Calculated properties

Mg2Pt9Ir (P4/mmm) was studied in vdW-DF2 (remark: doubtful), where its net moment equals 0.00 μB per atom.

Al7PAs2Sb4 (R3m) was studied in GGA-PBEsol, where its volume equals 26.1 Å³ per atom.

Within PET-OMAD-S+D3(BJ) (machine-learned potential), C<sub>8</sub>H<sub>6</sub>O<sub>4</sub> (P-1, triclinic) (P = 1 GPa) is found to have a lowest optical phonon at the zone centre (negative if imaginary) of 73.37 cm⁻¹.

Ti<sub>5</sub>Al<sub>2</sub>C<sub>3</sub> (R-3m, rhombohedral) ((11-20) in-plane biaxial strain of -2%) was studied in GGA-PBEsol, where its volume equals 12.5 Å³ per atom.

Within GGA-PBEsol, Co (Fm-3m) is found to have a net moment of 1.62 μB per atom. In experiments on it, the saturation moment per atom is 1.8 μB (fcc).

BaLaMn<sub>2</sub>S<sub>5</sub> (P4/mmm, tetragonal) ((001) in-plane biaxial strain of -0.75%) was studied in HSE, where its largest spin moment on one atom equals 4.152 μB.

C<sub>22</sub>H<sub>19</sub>NOSe (P1, triclinic) was studied in r2SCAN+D3(BJ), where its lattice constant a equals 6.869 Å, its lattice constant b equals 7.769 Å, its lattice constant c equals 9.129 Å, its density equals 1.483 g/cm³, its mean distance to the nearest neighbour equals 1.139 Å and its shortest distance from O to its first shell of neighbours equals 1.225 Å. Measurements on it find a = 6.916, b = 7.839, c = 9.235 Å (single crystal, 100 K, single-crystal X-ray diffraction, on the paper's own axes).

Within rev-vdW-DF2, PdTe<sub>6</sub>Br<sub>2</sub> (P-1, triclinic) is found to have a density of 6.321 g/cm³, a mean distance to the nearest neighbour of 2.724 Å, a lattice constant b of 8.620 Å, a lattice constant c of 8.660 Å and a mean distance from the Te site to its first shell of neighbours of 2.967 Å.

YSc<sub>2</sub>In<sub>2</sub>N<sub>5</sub> (R3m, rhombohedral) (+2.25% [0001] uniaxial strain, lateral dimensions fixed) was studied in r²SCAN, where its mean electron mass equals 0.57 electron masses.

Within DFT-LDA, L21 MnCo<sub>2</sub>Si ((111) in-plane biaxial strain of +1%) (remark: doubtful: the average over energy may be far from the value at the Fermi level itself, and can even change the other way) is found to have a density of states within about 0.2 eV of the Fermi level of 0.358 states/eV per atom, a mean Fermi velocity of 4.503 10⁵ m/s and a spin polarisation near the Fermi level of 63.94 %.

Within DFT-LDA, ReMo2PtSe8 (P2/m) is found to have a density of states within about 0.4 eV of the Fermi level of 0.707 states/eV per atom.

FePd2Ni (P2/m) (at 12 GPa) was studied in GGA-PBEsol, where its net moment equals 1.08 μB per atom.

Within MACE-MPA-0 (machine-learned potential), ordered Mg<sub>0.2</sub>Cd<sub>0.4</sub>Zn<sub>0.4</sub>O (I-4m2, tetragonal) ((001) in-plane biaxial strain of -1.6%) is found to have an energy relative to the unstrained cell of 1.845 meV/atom and a mean in-plane stress, positive in tension of -1.325 GPa.

Within HLE16, C5H5ClIAs (P21/m) (remark: doubtful) is found to have a hole mass (harmonic mean over directions) of 4.075 m_e.

Within GGA-PBEsol, PbZn4Se2Te3 (I-4m2) is found to have an energy of formation of -0.39 eV per atom.

Within r²SCAN, Ca2RuSbO6 (C2/m) (in the unit cell of Ca2RuBiO6) is found to have a mean distance to the nearest neighbour of 2.134 Å and a mean distance from the Sb site to its 6 nearest neighbours of 2.062 Å.